Computed values

| compound | symmetry | system | theory | remark | result | observed |
|---|---|---|---|---|---|---|
| Mn3Pb | #194 | - | PBEsol | - | largest local magnetic moment (spin contribution) 1.577 Bohr magnetons | - |
| SrMg2CuGa | #107 | lattice fixed to that of SrMg2AuGa | PBEsol | - | phonon-limited basal-plane resistivity at 300 K 16.98 μΩ cm; phonon-limited resistivity along the c axis at 300 K 13.46 μΩ cm; electron-phonon coupling constant λ 0.435; electronic mean free path ℓ at 300 K 7.206 nm | - |
| CaRuPb2O6 | R-3 | - | SevenNet-l3i5 (machine-learned potential) | - | bulk modulus K 97 GPa | - |
| Lu3TaO7 | #20 | - | r2SCAN | - | volume per atom 13 Å³ per atom | - |
| ZnIn6SnN8 | P-42m | - | PBEsol | - | c44 81.19 GPa; VRH Poisson's ratio 0.325; vL (polycrystal) 5.533 km/s; vt (polycrystal) 2.816 km/s; Debye characteristic temperature from elastic data 380.9 K | - |
| VGaF6 | #148 | +1.5% isotropic strain within the (0001) plane | TM | - | volume per atom 12 Å³ per atom | - |
| Ca2Nb2O7 | Cmc21 | - | HISS | - | calculated minimum vertical band gap 5.531 eV; direction-averaged hole mass mh (harmonic mean) 1.665 m₀ | - |
| In2C | #194 | - | HSE06 | - | ΔEf 0.8 eV/atom | - |
| TiRhAg2 | #139 | - | PBEsol+SOC | - | electronic DOS in a window of about ±0.2 eV centered on the Fermi energy 0.422 states/eV per atom | - |
| hafnium tin carbide (Hf2SnC) | #160 | - | r²SCAN+SOC | doubtful: it includes the strain energy of another functional's geometry | ΔEf -0.8 eV/atom | - |
| ordered ZnS0.75Te0.25 | #121 | - | PBEsol | - | bulk modulus K 69 GPa | - |
| MgAu2Al | P4/mmm | - | r2SCAN | - | Debye characteristic temperature from elastic data 226.3 K | - |
| ZrRu2Ge | #225 | - | PET-OMat-S (machine-learned potential) | - | volume per atom 15 Å³ per atom | - |
| K2Ca2BiAs | #99 | (001) plane strained biaxially by +1.5%, remaining dimensions unchanged | PBEsol | without LO-TO splitting | highest Γ-point phonon frequency 200 cm^-1 | - |
| C4O6 | #14 | - | r²SCAN+D3(BJ) | without LO-TO splitting | highest Γ-point phonon frequency 1920 cm^-1 | - |
| SrZrPd2 | #123 | -1% isotropic strain within the (001) plane | PET-OMAD-S (machine-learned potential) | - | volume per atom 21 Å³ per atom | - |
| ScCuS2 | #156 | - | PBEsol | - | volume per atom 18 Å³ per atom | volume 18.40 Å³/atom (diffraction) |
| Ca2CdAsSb | #36 | - | PBEsol | - | ΔEf -0.9 eV/atom | - |
| PdNiSn | #129 | - | SevenNet-l3i5 (machine-learned potential) | - | volume per atom 16 Å³ per atom | - |
| Li3NbO4 | I4/mmm | +1.5% biaxial strain in the (110) plane | r²SCAN+D3(BJ)-ATM | - | energy difference ΔE with respect to the unstrained lattice 3.058 meV atom⁻¹; mean in-plane stress σ∥ (positive = tensile) 3.645 GPa | - |
| Hg5ZnS2Te4 | #156 | - | r2SCAN | - | lowest zone-center optical phonon frequency (negative if imaginary) 12.25 cm^-1 | - |
| ordered Sc0.2Ga0.8N | #119 | lattice fixed to that of ScAl4N5 | HSE06 | - | calculated band-gap energy 3.4 eV | - |
| Mg2PN3 | #36 | (100) plane strained biaxially by +2%, remaining dimensions unchanged | r2SCAN | - | total (electronic + ionic) dielectric constant 10 | - |
| Ni8Sn | #139 | -3% isotropic strain within the (001) plane | HSE03 | doubtful | energy difference ΔE with respect to the unstrained lattice 22.73 meV atom⁻¹; mean in-plane stress σ∥ (positive = tensile) -10.69 GPa | - |